trigonal ordered Mg₀.₅Zn₀.₅Te (112̄0) surface (P3m1), 4.4 Å slab / HSE06@PBE / calculated band gap: 3.61 eV
InGaAs2 (C2) / PBE / energy of formation: -0.29 eV/atom
rhombohedral NaO₃Ta (R3̄) / PBE / shear modulus (Hill average): 38.69 GPa / Young's modulus (Hill average): 99.86 GPa / elastic constant C11: 206.9 GPa / elastic constant C12: 99.05 GPa / elastic constant C13: 25.59 GPa / elastic constant C33: 92.13 GPa
InTe (P63/mmc) / HSE06 / calculated smallest direct gap: 0.903 eV; vs experiment: InTe (P63/mmc): band gap = 1.8 eV (film, 2 layers, scanning tunnelling spectroscopy)
hexagonal NTa (101̄0) surface (P6₃/mmc), 5.0 Å slab / PBEsol / surface energy: 2.38 J/m2
rhombohedral ordered InSe₀.₅S₀.₅ (R3m) / LDA (VWN) / calculated smallest direct gap: 0.366 eV
tetragonal AgF₆PdRb₂ (100) surface (I4/mmm), 9.2 Å slab / PBEsol / mean distance to the nearest neighbour: 2.185 Å / distance between the film's outermost nuclei: 8.679 Å / shortest distance between two atoms: 1.941 Å
tetragonal SiTa₂ (101) surface (I4/mcm), 3.9 Å slab / SevenNet-0 (machine-learned potential) / surface energy: 2.34 J/m2
orthorhombic NTiZr (100) surface (Cmmm), 13.9 Å slab / PBEsol / work function: 3.61 eV
CdZn2Te3 (I-4m2) / PBEsol / lattice constant a: 4.384 Å / lattice constant c: 18.67 Å / density: 5.793 g/cm³ / mean distance to the nearest neighbour: 2.664 Å / shortest distance between two atoms: 2.638 Å
Al6P2As3Sb (Cm) / GFN1-xTB (tight binding) / highest zone-centre vibration of the computed cell: 413.1 cm⁻¹
Ge₆Pb₂S₃Se₅, atomically thin sheet / PBEsol / electron affinity: 3.93 eV
ordered Hf₀.₅Ti₀.₅Te₂, atomically thin sheet / PBEsol / work function: 4.81 eV
rock-salt BaO (Fm-3m), (110) surface, 11.9 Å film / HSE06@PBE / ionization energy: 3.83 eV; vs experiment: BaO (Fm-3m): ionisation energy = 5 eV (photoemission threshold)
trigonal Ca₂HN (P3̄m1) / PBEsol / lattice constant a: 3.470 Å / lattice constant c: 6.085 Å / density: 2.490 g/cm³ / mean distance to the nearest neighbour: 2.449 Å / shortest distance between two atoms: 2.374 Å
rhombohedral C₄Nb₃Zr (R3̄m), neutral missing Nb atom (site 1 of 2), 32-atom simulation cell / PBE / density of states within about 0.4 eV of the Fermi level: 0.304 states/eV per atom
MnP-type WP (Pnma) / PBE / energy of formation: -0.38 eV/atom
monoclinic BiSbSeTe₂ (Pm) / HSE06@PBE / calculated smallest direct gap: 0.213 eV
tetragonal BiCaFZn (100) surface (P4/nmm), 6.3 Å slab / r2SCAN+SOC (remark: doubtful: it includes the strain energy of another functional's geometry) / surface energy: 0.49 J/m2
layered LiNbO₂, N substitutional on O, 1 in every 16 substituted / LDA / substitution energy: 3.15 eV
monoclinic ordered In₀.₇₅Ga₀.₂₅Te (Pm), atomically thin sheet, 1 layer thick / LDA (remark: doubtful) / ionization energy: 5.49 eV
Ga2S2Te (I41md) / PBE / lattice constant a: 7.232 Å / lattice constant c: 10.40 Å
iron pyrite (FeS₂), (001) face, 5.3 Å slab / PBE (remark: doubtful) / electron affinity: 4.35 eV
CuZn (R-3m) / PBE (remark: doubtful) / density of states within about 0.4 eV of the Fermi level: 0.247 states/eV per atom